1. BaYCuCoO5 (P4/nmm): r2SCAN+U magnetic moment 0.0 μB/atom
2. CoFeIrV (Pmmm, no. 47): r2SCAN L* 86, a* (CIELAB colour) -1, b* value 1, chroma in the CIE L*a*b* colour space 1
3. BiHf2P (R3m, no. 160): r2SCAN C_abs/V of a small sphere in water (400–700 nm) 13 μm²/μm³, C_abs/V of a small sphere in water (700–1350 nm) 4.7 μm²/μm³
4. La6S5Se (C2/m, no. 12): r2SCAN+rVV10 free-carrier plasma energy without interband screening 4.75 eV, lowest principal unscreened plasma frequency 4.43 eV, lowest volume plasmon energy E_p 11.77 eV, Q_LSP (−ε′/ε″) at 633 nm 1.6, solar absorptance of an opaque sample 37 %, visible light transmittance of a 10 nm film 78 %
5. (N2H5)2(C6O4Cl2) (P21/c, no. 14): r2SCAN+rVV10 volume per atom 9 Å³ per atom; vs experiment: volume = 9.45 Å³/atom (198 K, diffraction)
6. Al8EuMn4 (I4/mmm, no. 139): r2SCAN L* 75, a* (CIELAB colour) 3, b* value -1, chroma in the CIE L*a*b* colour space 3
7. Ga2O4Sr (P21, no. 4): r2SCAN shifted to the HSE06 gap n_∞ 1.74, electronic dielectric constant 3.01, real part of the complex refractive index at 589 nm 1.76, optical birefringence (λ → ∞) 0.028, birefringence at 589 nm 0.029, Abbe number 42
8. As2BaRh2 (C2/c, no. 15): r2SCAN mean Bader charge on barium atoms 1.34 e, mean Bader charge on rhodium atoms -0.41 e, mean Bader charge on arsenic atoms -0.26 e
9. Y2MgIn9 (P4/mmm): r2SCAN free-carrier plasma energy without interband screening 5.92 eV, lowest principal unscreened plasma frequency 5.77 eV, lowest volume plasmon energy E_p 11.92 eV, Q_LSP (−ε′/ε″) at 633 nm 1.1, solar absorptance of an opaque sample 22 %, visible light transmittance of a 10 nm film 16 %
10. Ba2Ni5Si4 (C2/m, no. 12): r2SCAN L* 73, a* (CIELAB colour) 2, b* value 9, chroma in the CIE L*a*b* colour space 9
11. RaS2Sr (R-3m, no. 166): r2SCAN+rVV10 shifted to the HSE06 gap ordinary-ray index of refraction at a wavelength of 589 nm 2.17, RI at 589 nm (along c) 2.18
12. Cd2Cu2P4Sr3 (P-3m1, no. 164): r2SCAN V_zz(Cu) 10.6 ×10²¹ V/m², copper electric field gradient (EFG) asymmetry parameter 0.00, Cu quadrupolar coupling constant C_Q (absolute value) 56.2 MHz, max. NQR freq. (Cu) 28.1 MHz, V_zz(Cd) 6.43 ×10²¹ V/m², cadmium electric field gradient (EFG) asymmetry parameter 0.00
13. InGaS3 (Cmc21): r2SCAN+rVV10 hole mass along the b-axis 0.58 m_0, effective hole mass parallel to a 1.1 m_0, hole effective mass along c 2.6 m_0
14. Er2HoLi3Te6 (C2/m, no. 12): r2SCAN+rVV10 enthalpy of formation -1.5 eV per atom
15. Cs2S3 (Cmc21, no. 36): r2SCAN+rVV10 shifted to the HSE06 gap calculated absorption threshold measured from the band-gap energy 0.20 eV, direct absorption onset at α = 10 μm⁻¹ 3.88 eV, direct optical absorption coefficient α at λ = 589 nm 0.00 per μm, limiting efficiency of a 0.5-micrometre-thick solar cell based on the direct absorption spectrum 9.8 %
16. Ba4Cu6NiO15Y2 (Cm, no. 8): r2SCAN+U shear modulus G 56.6 GPa, Young's modulus of elasticity 147 GPa, Poisson ratio 0.30, ρ_calc 6.26 g/cm^3, bulk modulus (K) 121 GPa, universal anisotropy index A^U 0.95
17. Pb3(B3O7)(NO3) (Pnma): r2SCAN hole effective mass along c 4.0 m_0, hole mass along the b-axis 9.1 m_0, effective hole mass parallel to a 18 m_0
18. F5InKLi (C2/c, no. 15): r2SCAN enthalpy of formation -3.0 eV per atom
19. CaWO4·2H2O (C2/c, no. 15): r2SCAN+rVV10 NN O–H separation 0.98 Å, NN W–O separation 1.77 Å, NN Ca–O separation 2.32 Å
20. Ca3HfO9Si2 (P21/c, no. 14): r2SCAN hafnium 5d occupation number per atom 1.7, normalized first moment of the occupied Hf 5d projected density of states about the VBM -2.75 eV, silicon 3p occupation number per atom 0.9, normalized first moment of the occupied Si 3p projected density of states about the VBM -3.83 eV, oxygen 2p occupation number per atom 5.2, normalized first moment of the occupied O 2p projected density of states about the VBM -2.04 eV
21. Al9La11Zn4 (Cmmm, no. 65): r2SCAN smallest aluminum–aluminum separation d_min 2.86 Å, NN Zn–Al separation 2.89 Å, NN La–Zn separation 3.06 Å, smallest lanthanum–lanthanum separation d_min 3.17 Å, NN La–Al separation 3.28 Å
22. gamma-HZr: r2SCAN ρλ along the worst axis 20.5 ×10⁻¹⁶ Ω m²
23. Pt7Sb (Fm-3m, no. 225): r2SCAN volume per atom 16 Å³ per atom
24. RbCoPuCl6 (P312): r2SCAN+U normalized first moment of the occupied Pu 5f projected density of states about the VBM -0.56 eV, chlorine 3p occupation number per atom 5.5, normalized first moment of the occupied Cl 3p projected density of states about the VBM -2.78 eV
25. PbBiPuO6 (P-31c): HSE06 calculated E_g 2.5 eV
26. CrGaMn2 (P4/mmm, no. 123): r2SCAN Cr quadrupolar coupling constant C_Q (absolute value) 3.37 MHz, max. NQR freq. (Cr) 1.68 MHz, V_zz(Ga) 2.02 ×10²¹ V/m², gallium electric field gradient (EFG) asymmetry parameter 0.00, Ga quadrupolar coupling constant C_Q (absolute value) 8.36 MHz, max. NQR freq. (Ga) 4.18 MHz
27. LaPt2Si (Cmcm, no. 63): r2SCAN lanthanum 5d occupation number per atom 2.1, occupied La 5d band center relative to the Fermi level -3.17 eV, lanthanum 4f occupation number per atom 0.2, occupied La 4f band center relative to the Fermi level -2.51 eV, platinum 5d occupation number per atom 9.0, occupied Pt 5d band center relative to the Fermi level -3.98 eV
28. C9H15CoNO7P2 (Cc, no. 9): r2SCAN+rVV10 carbon 2p occupation number per atom 3.0, normalized first moment of the occupied C 2p projected density of states about the VBM -5.62 eV, phosphorus 3p occupation number per atom 1.3, normalized first moment of the occupied P 3p projected density of states about the VBM -6.94 eV, oxygen 2p occupation number per atom 5.0, normalized first moment of the occupied O 2p projected density of states about the VBM -4.96 eV
29. Hg2Se4Si (I-4, no. 82): r2SCAN+rVV10 shifted to the HSE06 gap ordinary-ray index of refraction at a wavelength of 589 nm 3.39, RI at 589 nm (along c) 3.16
30. La2VPt3Ge4 (P-4m2): r2SCAN volume scaling exponent of the magnetic moment 0.93, bulk modulus (K) 127 GPa
31. C28H36N2 (P-1): r2SCAN+rVV10 shifted to the HSE06 gap n_∞ 1.68, electronic dielectric constant 2.82, real part of the complex refractive index at 589 nm 1.71, optical birefringence (λ → ∞) 0.201, birefringence at 589 nm 0.221, Abbe number 33
32. CuF6PdRb2 (I4/mmm, no. 139): HSE06 calculated E_g 3.2 eV